Simulation summary

Calculations on the Ba$_{4}$F$_{2}$Nb$_{10}$O$_{17}$Zr$_{2}$ (001) surface (space group #139) with r2SCAN yield a work function of 2.6 eV.
With r2SCAN, we obtain for a (001)-oriented surface of Ca$_{3}$LaFe$_{8}$As$_{8}$ (calcium lanthanum iron arsenide) (space group #16) a work function of 1.7 eV.
With r2SCAN, we obtain for the CrB-type AlZr (021) surface a work function of 4.5 eV.
With r2SCAN+rVV10, we obtain for a (10$\bar{1}$4)-oriented surface of KPtGa$_{4}$Ge$_{2}$ (potassium platinum gallium germanide) (space group #166) a work function of 3.9 eV.
With PBEsol, we obtain for the L12 MgPt$_{3}$ (221) surface a work function of 4.7 eV.
With r2SCAN, we obtain for a (210)-oriented surface of Lu$_{2}$RuAl intermetallic (space group #225) a work function of 3.3 eV.
With r2SCAN, we obtain for a (111)-oriented surface of Mg$_{2}$Ti$_{6}$C$_{7}$ (magnesium titanium carbide) (space group #225) a work function of 4.2 eV.
Calculations on the (103) surface of Hf9GaGe4 (space group I4/mcm) with r2SCAN yield a work function of 3.9 eV.
Calculations on a (001)-oriented surface of KPtIn$_{3}$ intermetallic (space group #129) with r2SCAN+rVV10 yield a work function of 2.4 eV.
With r2SCAN, we obtain for a (10$\bar{1}$0)-oriented surface of Ti$_{2}$Mo$_{2}$GaC$_{3}$ (titanium molybdenum gallium carbide) (space group #194) a work function of 4.1 eV.
With r2SCAN+rVV10, we obtain for the (001) surface of ScGe2VSe6 (space group F222) a work function of 5.2 eV.
Calculations on the AsNbSi (001) surface (space group #129) with r2SCAN yield a work function of 5.2 eV.
Calculations on the (0001) facet of rhombohedral Y2OsI2 (space group R-3m) with r2SCAN+rVV10 yield a work function of 4.9 eV.
With r2SCAN, we obtain for a (211)-oriented surface of RaNbO$_{3}$ (radium niobium oxide) (space group #221) a work function of 2.3 eV.
With r2SCAN+rVV10, we obtain for the tantalum monosulfide (111) surface (space group #129) a work function of 4.1 eV.
Calculations on a (10$\bar{1}$6)-oriented surface of Ti$_{3}$C (titanium carbide) (space group #164) with PBEsol yield a work function of 3.5 eV.
Measurements on Y2C (R-3m) find a work function of 2.9 eV (polycrystal, photoelectron spectroscopy). Calculations on the (0001) surface of Y2C electride (space group R-3m) with r2SCAN+rVV10 yield a work function of 4.0 eV.
Calculations on a (110)-oriented surface of ZrCu$_{2}$Si$_{2}$ (zirconium copper silicide) (space group #139) with r2SCAN yield a work function of 4.6 eV.
With r2SCAN, we obtain for a (001)-oriented surface of Ti$_{8}$N$_{9}$ (titanium nitride) (space group #12) a work function of 3.4 eV.
With r2SCAN, we obtain for the NiAs-type nickel bismuthide (10$\bar{1}$1) surface (non-spin-polarized) a work function of 4.3 eV.
With r2SCAN, we obtain for the manganese disilicide (101) surface (space group #64) a work function of 4.9 eV.
Calculations on the La$_{2}$PbSb$_{2}$Te$_{3}$ (001) surface (space group #129) with r2SCAN+rVV10 yield a work function of 4.8 eV.
Calculations on the B$_{2}$SiTaTi$_{2}$ (010) surface (space group #63) with r2SCAN yield a work function of 3.7 eV.
With r2SCAN, we obtain for a (111)-oriented surface of NiPdCuIn intermetallic (space group #47) (non-spin-polarized) a work function of 4.7 eV.